DFT results

Within r2SCAN, Cd2Hg2SeTe3 (space group Pm, no. 6) is found to have a lattice parameter a of 7.901 Å, a b of 4.583 Å, a lattice constant c of 7.923 Å and a lattice angle β of the conventional cell of 109.4 deg.
Within TM, the (001) facet of PtSTe (space group P21/m, no. 11) (13.4 Å slab) (remark: doubtful: it includes the strain energy of another functional's geometry) is found to have a specific surface energy of 1.1 J/m².
Within r2SCAN, AgInS2O8 (space group C2/m, no. 12) (remark: doubtful) is found to have a directional harmonic mean hole mass ⟨1/m_h*⟩⁻¹ of 4.756 m₀.
Within r2SCAN, the (100) surface of LaCuO3 (space group P21/c) (12.8 Å film) is found to have a calculated energy band gap of 1.4 eV.
The Hg_{Zn} defect in VNi2Zn (space group P4/mmm, no. 123) (1/8 substitution) was studied in OFR2 (remark: doubtful: it includes the strain energy of another functional's geometry), where its substitutional energy equals 1.4 eV.
The S_{N} defect (site 2 of 6) in Hf4Ti3CN6 (space group R3m, no. 160) (5.56% S-doped) was studied in v2-sregTM, where its DOS within ~0.4 eV of E_F equals 0.352 states/eV per atom.
MnPdGa2 (space group P4/mmm, no. 123) was studied in HSE12s, where its calculated energy band gap equals 0.0 eV.
Within SevenNet-l3i5 (machine-learned potential), AgCu2Zn3 (space group P4/mmm, no. 123) (remark: doubtful: it relaxed to a cell whose proportions differ from the given one's by over 8%) is found to have an incompressibility of 110 GPa.
Within HSE06, the neutral V_{In} defect (site 1 of 3) in In3Ga2N5 (space group R3m, no. 160) (simulation box of 30 atoms) (remark: doubtful) is found to have a calculated maximum bandgap in the neighbourhood of the Fermi energy of 0.643 eV.
Within PBEsol, tantalum diphosphide (TaP2) (space group P-1, no. 2) is found to have a mean atomic volume of 16 Å3/atom.
Within HSE06, the Ta_{W} defect in barium manganese tungstate (Ba2MnWO6) (space group I4/mmm, no. 139) (1/4 substitution) (remark: not the ground state) is found to have a calculated occupied-unoccupied gap of 0.000 eV, a total spin moment per cell of 19 Bohr magnetons and a max. atomic spin moment m_s of 4.466 Bohr magnetons.
The Cd_{Sn} defect in WNi9Sn2 (space group P4/mmm, no. 123) (1/8 substitution) was studied in r2SCAN+SOC, where its DOS within ~0.4 eV of E_F equals 0.703 states/eV per atom.
Co3Ni (space group P-6m2, no. 187) was studied in PBEsol+DMFT, where its maximum long-time d-shell magnetic moment in the paramagnetic phase equals 0.751 Bohr magnetons, its largest equal-time local magnetic moment of any d shell equals 1.607 Bohr magnetons and its quasiparticle mass enhancement 1/Z equals 2.086.
A neutral In-on-Au antisite (5-fold site) in Ca2Au3InAl4 (space group P-4m2) (30-atom cell) was studied in HSE12s, where its DOS within ~0.4 eV of E_F equals 0.349 states/eV per atom.
Within MACE-MPA-0 (machine-learned potential), the neutral V_{As} defect (site 2 of 6) in InAl7As8 (space group Pmm2, no. 25) (32-atom simulation cell, with respect to the elemental phases) is found to have an E_form of 3.7 eV.
Mn2FePtNi4 (space group Cmmm, no. 65) was studied in r2SCAN+rVV10, where its calculated energy band gap equals 0.0 eV.
Measurements on BaIrO3 (Pm-3m) find a volume of 13.79 Å³/atom (diffraction). barium iridate (BaIrO3) (space group P63mc, no. 186) was studied in PBEsol, where its mean atomic volume equals 15 Å3/atom.
Within PBEsol, the neutral Sc_{Sb} defect in ScPd5Sb (space group P4/mmm, no. 123) (simulation box of 28 atoms) is found to have a DOS within ~0.4 eV of E_F of 0.247 states/eV per atom.
A 2D sheet of In3Ga3S2Te4 (space group Cm, no. 8) (layer count 3) was studied in LDA, where its electron effective mass equals 0.28 m₀.
The Si_{Ge} defect in MgAg2GeS4 (space group Pmn21, no. 31) (1/4 substitution) was studied in OFR2 (remark: doubtful: it includes the strain energy of another functional's geometry), where its substitutional energy equals -0.9 eV.
Within PBEsol+D3(BJ), strontium nitride hydride (Sr2NH) (space group R-3m, no. 166) (remark: doubtful: it includes the strain energy of another functional's geometry) is found to have a formation energy from the elements of -0.8 eV per atom.
MgScZr (space group I4mm, no. 107) was studied in PBEsol, where its lowest zone-center optical phonon frequency (negative if imaginary) equals 181.3 cm^-1.
The neutral V_{Zr} defect (20-fold site) in ZrFeCo2 (space group C2/m, no. 12) (simulation box of 36 atoms) was studied in PBEsol (remark: doubtful: it relaxed to a cell whose proportions differ from the given one's by over 8%), where its DOS within ~0.4 eV of E_F equals 1.220 states/eV per atom, its spin polarization around the Fermi energy equals -18.20 %, its total spin moment per cell equals 26.63 Bohr magnetons and its max. atomic spin moment m_s equals 2.194 Bohr magnetons.
Within PBEsol, Pb2AlBiO6 (space group Fm-3m, no. 225) is found to have a maximum zone-centre vibrational frequency of the computational cell of 718.2 cm^-1.
Within r2SCAN, the (110) facet of Ra2Si (space group Fm-3m, no. 225) (11.4 Å slab) is found to have an average distance from each atom to its closest neighbor of 3.426 Å, a height difference between the highest and lowest nuclei in the film of 8.764 Å and a minimum nearest-neighbour distance of 3.387 Å.
Within r2SCAN, the neutral Al_{Ag} defect (next to 8 Ag and 4 Al) in AgAl (space group C2/m, no. 12) (simulation box of 24 atoms) is found to have a DOS within ~0.4 eV of E_F of 0.262 states/eV per atom.
Within r2SCAN+rVV10, the (001) facet of perovskite ScVO3 (5.0 Å slab) is found to have a specific surface energy of 1.9 J/m².
Vanadium replacing Ge in germanium disulfide (GeS2) (space group I-42d, no. 122) (1/16 substitution) was studied in PBEsol, where its total spin moment per cell equals 1 Bohr magnetons and its max. atomic spin moment m_s equals 0.765 Bohr magnetons.
The (010) facet of Sc3Ru2Co (space group Cmmm, no. 65) (13.3 Å slab) was studied in r2SCAN, where its DOS within ~0.2 eV of E_F equals 0.601 states/eV per atom.
B substituting for C in Sc5C (space group R-3m) (1 in 4) was studied in HSE06, where its substitutional energy equals 1.6 eV.
The neutral v_{O} defect (2-fold site) in PbVO3Cl (space group Pnma, no. 62) (simulation box of 48 atoms) was studied in r2SCAN, where its total spin moment per cell equals 2 Bohr magnetons and its max. atomic spin moment m_s equals 0.391 Bohr magnetons.
The Cd_{Li} defect in lithium cuprate (Li2CuO2) (space group C2/m, no. 12) (1/12 substitution) was studied in PBE0, where its calculated occupied-unoccupied gap equals 0.000 eV, its total spin moment per cell equals 5 Bohr magnetons and its max. atomic spin moment m_s equals 0.651 Bohr magnetons.